First-principles data

1. In4YSc3N8 [No. 156], -2% biaxial strain in the (11-20) plane: SevenNet-0 (machine-learned potential) average volume per atom 15 Å3/atom
2. ceria (cerium dioxide) [No. 225], -0.5% biaxial strain in the (001) plane: PBEsol (remark: doubtful: the differences between the cells may be largely numerical noise or rounding) static dielectric constant ε0 28 [observed: unstrained CeO2 (Fm-3m): static permittivity = 26 (bulk)]
3. Al2CS [No. 160], -1.2% biaxial strain in the (0001) plane: PBE+D3 conduction-band effective mass 0.33 m₀
4. BiIn3O6 [No. 146]: MACE-MPA-0 (machine-learned potential) arithmetic mean of the Voigt and Reuss shear moduli 50.45 GPa, modulus of elasticity (Hill average) 134.2 GPa, C11 224.8 GPa, C12 124.0 GPa, C13 90.99 GPa, C33 158.7 GPa
5. ordered Sn0.5Si0.5O2 [No. 113], -0.75% biaxial strain in the (001) plane: MACE-MPA-0 (machine-learned potential) strain energy Es 1.250 meV atom⁻¹, average in-plane normal stress (+ tensile, − compressive) -2.677 GPa
6. SiGe [R3m]: AM05 hole eff. mass (directional harmonic avg.) 0.178 m₀
7. GeInSbTe4, atomically thin sheet: LDA calculated VBM–CBM gap 0.0 eV
8. ordered W0.5Mo0.5Se2 [No. 187], +2.4% biaxial strain in the (0001) plane: r²SCANh calculated VBM–CBM gap 1.2 eV [observed: W0.5Mo0.5Se2 (monolayer, P63/mmc): optical gap = 1.65 eV (monolayer, 12 K, photoluminescence)]
9. Au4InSi [C2]: PBEsol electronic density of states near the Fermi level (within about 0.2 eV) 0.308 states/eV per atom
10. LiHS [Ama2], +6.75% shear strain between [001] and [010]: PBEsol lowest zone-centre optic mode frequency (negative when imaginary) -126.5 cm^-1, relative permittivity εr (electronic contribution, averaged over directions) 3.291, n_avg (long-wavelength limit, mean over directions) 1.814
11. indium phosphide (InP): PBEsol average volume per atom 25 Å3/atom [observed: volume = 25.41 Å³/atom (diffraction)]
12. cesium hexafluorobismuthate (CsBiF6) [No. 148]: PBEsol+D3 (remark: doubtful: the differences between the cells may be largely numerical noise or rounding) conduction-band effective mass 1.15 m₀
13. L10 MnPd: LDA (remark: not the ground state) mean magnitude of the group velocity on the Fermi surface 4.959 10⁵ m/s, spin polarization around the Fermi energy -42.28 %, largest local spin magnetic moment μ_spin 3.769 Bohr magnetons [observed: MnPd (CuAuI type, P4/mmm): ordered moment = 4.4 μB (for Mn, 298 K, neutron diffraction)]
14. SnGe4SiN8 [Pm]: MACE-MPA-0+D3(BJ) (machine-learned potential) compression modulus 169 GPa
15. B2 ScRu [Pm-3m], +0.75% biaxial strain in the (001) plane: PBE calculated VBM–CBM gap 0.0 eV
16. silicon carbide (SiC) [No. 194], -2% uniaxial strain along [11-20]: non-SCC DFTB (tight binding) strain energy Es 5.605 meV atom⁻¹, uniaxial stress (tension positive) -7.543 GPa